Calculated properties

At the MS0 level, NbAgCo3Ni (R3m, no. 160) (-0.75% biaxial strain in the (0001) plane) shows an average DOS within approximately ±0.2 eV of the Fermi level of 0.551 states/eV per atom, a degree of spin polarisation around E_F of 3.43 % and a largest local spin magnetic moment μ_spin of 1.394 μB.
At the MACE-MPA-0 (machine-learned potential) level, TaCo (Pm-3m) (remark: not the ground state; without LO-TO splitting) shows a highest-frequency Γ mode without LO–TO splitting of 129 cm⁻¹.
At the PBEsol level, Ag3SbS2TeSe (P1) shows a ΔH_f of -0.05 eV per atom.
At the N12-SX level, MnAs2 (Pnnm, no. 58) shows a largest local spin magnetic moment μ_spin of 1.042 μB.
At the LDA level, NaH (R3m, no. 160) shows an atomic volume of 13.1 Å3/atom. Measurements on NaH (Fm-3m) find a volume of 14.53 Å³/atom (diffraction).
At the optB88-vdW level, Al3Ni2 (Immm) (-2% biaxial strain in the (100) plane) shows an average DOS within approximately ±0.2 eV of the Fermi level of 0.413 states/eV per atom.
At the optPBE-vdW level, Zr4V4Sn3Ge (I4mm) shows an average DOS within approximately ±0.4 eV of the Fermi level of 0.628 states/eV per atom and a mixing energy relative to ZrVSn and ZrVGe in the P4/nmm structure of 15.08 meV per atom.
According to DD-RSH-CAM, Rb2SrCd2S4 (C2/m) (-2% biaxial strain in the (001) plane) has a theoretical E_g^dir of 3.726 eV.
According to HSE06, ilmenite-type NaNbO3 (R-3) has a softest optical mode frequency at q = 0 (negative if unstable) of 162.8 cm⁻¹.
At the LDA level, MgAg2TiSe4 (I-4, no. 82) (+2.25% shear strain between [110] and [001]) shows a strain energy E_s of 0.511 meV per atom and a stress in shear of 0.280 GPa.
At the vdW-DF2 level, Cd2Zn3S4Se (I-4m2) (remark: doubtful) shows a hole effective mass (harmonic mean over directions) of 0.277 m0.
At the r²SCAN level, AuPd2Sn2Sb (R-3m, no. 166) (on the lattice of AuIn2Sn2Sb) shows a theoretical E_g of 0.00 eV.
According to optB88-vdW, ZnAlGaSe2STe (P1, no. 1) has a hole effective mass (harmonic mean over directions) of 0.313 m0.
According to PBEsol+DMFT, TaRu3B (Pm-3m, no. 221) has a theoretical E_g of 0.00 eV.
According to PBEsol, Rb3K3TeS2Se3 (R3) (-0.75% uniaxial strain along [1-100]) has a strain energy E_s of 0.135 meV per atom and an applied uniaxial stress (σ > 0 for tension) of -0.162 GPa.
At the r²SCAN level, ordered Mg0.5Zn0.5O (Pmmn, no. 59) shows an isotropic average of the lattice thermal conductivity tensor at 300 K of 13.29 W/(m K) and an average lattice thermal conductivity of the isotopically pure crystal at 300 K of 13.52 W/(m K).